Compound; Symmetry; System; Theory; Remark; Result; measured
ordered Mg0.5Cd0.5GeAs2; I-4; -1% strain applied along the [100] axis; r2SCAN meta-GGA; without LO-TO splitting; maximum zone-center phonon frequency (no LO-TO splitting) 297 cm-1; -
AlAs2Ga5Sb4; P3m1; -; PET-OMAD-S (machine-learned potential); -; lowest zone-center optical phonon frequency (negative if imaginary) 29.70 cm-1; -
ordered KLi2As0.5Sb0.5; Pmm2; -; DD-r2SCANH; -; calculated bandgap 1.87 eV; -
ordered K1.5Na0.5Mo0.5W0.5O4; P3m1; uniaxial [11-20] strain of +1%, laterally clamped; SOGGA; doubtful: the cells may differ in a second way, such as a distortion that only some of them made, so their differences needn't come from the stated change; "elastic strain energy -0.091 meV per atom; uniaxial tensile stress (negative in compression) 0.401 GPa"; -
Al2P2Sr; P6_3/mmc; -; GGA-PBEsol; -; "Voigt–Reuss–Hill shear modulus 44.28 GPa; Young's modulus (Voigt–Reuss–Hill average) 109.1 GPa; elastic stiffness c11 130.7 GPa; elastic stiffness c12 38.72 GPa; elastic stiffness c13 35.64 GPa; elastic stiffness c33 128.7 GPa"; -
chalcopyrite AgInS2; I-42d; uniaxial [100] strain of +2%, laterally clamped; r2SCAN meta-GGA; -; calculated Eg^dir 0.797 eV; unstrained AgInS2 (I-42d): band gap = 1.87 eV (300 K)
Al2S3; Cc; -; r2SCAN+D3(BJ); doubtful: it includes the strain energy of another functional's geometry; formation energy per atom -1.31 eV atom⁻¹; Al2S3 (P61): formation enthalpy = -172.9 kcal/mol (298 K, combustion microbomb calorimetry)
Ga5P2As3; Imm2; -; PET-OMat-S+D3(BJ) (machine-learned potential); without LO-TO splitting; maximum zone-center phonon frequency (no LO-TO splitting) 367 cm-1; -
AgHfPd2; P4/mmm; -; HISS; without LO-TO splitting; maximum zone-center phonon frequency (no LO-TO splitting) 189 cm-1; -
IrV; Pm-3m; -; RPA@PBEsol; doubtful: it includes the strain energy of another functional's geometry; formation energy per atom -0.26 eV atom⁻¹; -
Ba2O6PbSn; C2/m; -; MACE-MPA-0 (machine-learned potential); -; θD^el 330.6 K; -
CdHg2ZnTe4; Cm; -; Stillinger-Weber (force field); -; "Voigt–Reuss–Hill shear modulus 17.14 GPa; Young's modulus (Voigt–Reuss–Hill average) 45.61 GPa; Poisson's ratio from the Hill-averaged bulk and shear moduli 0.331; speed of sound (longitudinal, polycrystalline) 3.115 km/s; polycrystalline transverse sound velocity 1.566 km/s; θD^el 164.1 K"; -